DFT results

## CdHg4S5 (space group R3m)
DFT (PBEsol) results
formation energy from the elements: -0.29 eV/atom

## aluminum nitride (space group Fm-3m)
DFT (PBE) results
mean electronic dielectric constant ε∞: 5.185
zero-frequency electronic refractive index (directional average): 2.277
ne − no: 0.000
measured: AlN (P63mc): electronic permittivity 4.6; AlN (wurtzite, P63mc): refractive index 2.15 (300 K, infrared)

## B2 N1 Sb1 (space group P-6m2)
r2SCAN meta-GGA results
remark: doubtful: it includes the strain energy of another functional's geometry
formation energy from the elements: 1.62 eV/atom

## Ca1 H2 O2, isolated sheet
MS2 results
directionally averaged hole effective mass (harmonic mean): 1.351 m_0

## AuHg3 (space group Pm-3m)
DFT (PBEsol) results
computed energy gap: 0.00 eV

## c-boron nitride, -1.5% biaxial strain in the (111) plane
DFT (PBE) results
softest optical mode frequency at q = 0 (negative if unstable): 1032 cm-1
mean electronic dielectric constant ε∞: 4.590
zero-frequency electronic refractive index (directional average): 2.142
ne − no: 0.026
measured: unstrained BN (cubic, F-43m): electronic permittivity 4.5 (300 K); unstrained BN (hexagonal layered (hBN), P63/mmc): size of the birefringence 0.9 (single crystal, at 250 nm, optically negative, imaging spectroscopic ellipsometry); unstrained BN (zincblende, F-43m): refractive index 2.1 (300 K)

## Al2 Hf1 O6 Sr1 (space group R32)
r2SCAN+rVV10 results
V/N: 10.1 Å³ per atom

## CsCl-type RuSi (space group Pm-3m)
PET-MAD-S 1.6 (machine-learned potential) results
Voigt–Reuss–Hill shear modulus: 128.9 GPa
Young's modulus (Voigt–Reuss–Hill average): 325.5 GPa
second-order elastic constant C11: 436.5 GPa
second-order elastic constant C12: 124.3 GPa
second-order elastic constant C44: 113.4 GPa
isotropic Poisson ratio (VRH): 0.262